Nb2RuFe (P4/mmm) was studied in MACE-MPA-0 (machine-learned potential), where its lowest zone-center optical phonon frequency (negative if imaginary) equals 100.5 1/cm.
Within PBEsol, Cd3ZnS4 (P-43m) (+4.5% shear deformation between [001] and [110]) is found to have a lowest zone-center optical phonon frequency (negative if imaginary) of 53.11 1/cm.
Within PBEsol, anatase TiO2 (I41/amd) (+1% isotropic strain within the (001) plane) is found to have a lowest zone-center optical phonon frequency (negative if imaginary) of 114.2 1/cm.
Li2HOI (Pnma) was studied in PBEsol, where its lowest zone-center optical phonon frequency (negative if imaginary) equals 25.73 1/cm.
Within SCAN, KNaSe (F-43m) is found to have a lowest zone-center optical phonon frequency (negative if imaginary) of 125.2 1/cm.
In experiments on unstrained BaTiO3 (P4mm), the electronic permittivity is 5.8 (from n squared) and the refractive index is 2.365 (at 546 nm). In experiments on unstrained BaTiO3 (tetragonal, P4mm), the size of the birefringence is 0.055 (single crystal, at 589 nm, 298 K). rhombohedral BaTiO3 (R3m) ((0001) in-plane biaxial strain of +2%, no out-of-plane cell relaxation) was studied in PBE, where its lowest zone-center optical phonon frequency (negative if imaginary) equals 135.0 1/cm, its orientationally averaged electronic relative permittivity εr,∞ equals 5.265, its long-wavelength refractive index n∞ averaged over polarisation directions equals 2.295 and its refractive index difference ne − no equals -0.190.
CePd2P2 (I4/mmm) was studied in PET-OMat-S (machine-learned potential), where its lowest zone-center optical phonon frequency (negative if imaginary) equals 75.86 1/cm.
Within rev-vdW-DF2, rhombohedral graphite (C) (R-3m) (+1% biaxial strain in the (0001) plane) is found to have a lowest zone-center optical phonon frequency (negative if imaginary) of 852.8 1/cm.
ReFe2Si (Fm-3m) was studied in SevenNet-0 (machine-learned potential), where its lowest zone-center optical phonon frequency (negative if imaginary) equals 128.8 1/cm.
Within SevenNet-l3i5 (machine-learned potential), a two-dimensional structure of GeS2 (biaxially strained in plane by +1.6%) is found to have a lowest zone-center optical phonon frequency (negative if imaginary) of 117.4 1/cm.
Within PET-OMat-S (machine-learned potential), Al2AsSb (R3m) is found to have a lowest zone-center optical phonon frequency (negative if imaginary) of 58.41 1/cm.
Cd2ZnSSe2 (I-4m2) was studied in r2SCAN, where its lowest zone-center optical phonon frequency (negative if imaginary) equals 48.41 1/cm.
GeSi3 (P3m1) was studied in LDA, where its lowest zone-center optical phonon frequency (negative if imaginary) equals 82.00 1/cm.
Within r2SCAN, HfTaC (P3m1) is found to have a lowest zone-center optical phonon frequency (negative if imaginary) of 109.8 1/cm.
Within r2SCAN, SrRu2As2 (I4/mmm) is found to have a lowest zone-center optical phonon frequency (negative if imaginary) of 92.79 1/cm.
Within rigid-ion Morse (force field), rutile GeO2 (P42/mnm) (+3.38% shear strain between [110] and [001]) is found to have a lowest zone-center optical phonon frequency (negative if imaginary) of 211.3 1/cm.
lonsdaleite Ge was studied in PET-OMat-S (machine-learned potential), where its lowest zone-center optical phonon frequency (negative if imaginary) equals 50.62 1/cm.
WC-type TaAs (-1.5% isotropic strain within the (0001) plane) was studied in PET-MAD-S 1.6 (machine-learned potential), where its lowest zone-center optical phonon frequency (negative if imaginary) equals 240.6 1/cm.
Within Stillinger-Weber (force field), Cd4HgSe5 (R3m) is found to have a lowest zone-center optical phonon frequency (negative if imaginary) of 35.14 1/cm.
Ca3Ag3P2Sb (P-6) was studied in PET-OMat-S (machine-learned potential), where its lowest zone-center optical phonon frequency (negative if imaginary) equals 58.86 1/cm.
GaAlP2 (P3m1) (under 0.5 GPa) was studied in PBE, where its lowest zone-center optical phonon frequency (negative if imaginary) equals 92.16 1/cm.
Zn4Te3S (Cm) was studied in Stillinger-Weber (force field), where its lowest zone-center optical phonon frequency (negative if imaginary) equals 66.26 1/cm.
Within PET-OMat-S (machine-learned potential), PdCoB2 (P21/m) is found to have a lowest zone-center optical phonon frequency (negative if imaginary) of 107.3 1/cm.
GeTa3C3Sn (R3m) was studied in PET-OMAD-S (machine-learned potential), where its lowest zone-center optical phonon frequency (negative if imaginary) equals 41.04 1/cm.
MgGeAs2 (Pna21) was studied in r2SCAN+D3(BJ), where its lowest zone-center optical phonon frequency (negative if imaginary) equals 56.15 1/cm.
When unstrained BN (F-43m) is measured, the electronic permittivity is 4.5. Within PBEsol, w-BN (P63mc) (+1.5% strain applied along the [11-20] axis) is found to have a lowest zone-center optical phonon frequency (negative if imaginary) of 466.6 1/cm and an orientationally averaged electronic relative permittivity εr,∞ of 4.654.
Pt4NiGe5 (P3m1) was studied in SevenNet-l3i5 (machine-learned potential), where its lowest zone-center optical phonon frequency (negative if imaginary) equals 10.62 1/cm.
LiAlPtSn (F-43m) was studied in PET-MAD-S 1.6 (machine-learned potential), where its lowest zone-center optical phonon frequency (negative if imaginary) equals 111.1 1/cm.
Within MACE-MPA-0 (machine-learned potential), Sr2TiNbO6 (P4/mmm) is found to have a lowest zone-center optical phonon frequency (negative if imaginary) of 72.78 1/cm.
CoRuAl2 (P4/mmm) was studied in PET-OMat-S (machine-learned potential), where its lowest zone-center optical phonon frequency (negative if imaginary) equals 174.8 1/cm.
Within LDA, SiCl3 (C2/m) is found to have a lowest zone-center optical phonon frequency (negative if imaginary) of 33.02 1/cm.
Within PBE, BaSrTi2O6 (Pmm2) is found to have a lowest zone-center optical phonon frequency (negative if imaginary) of -97.76 1/cm.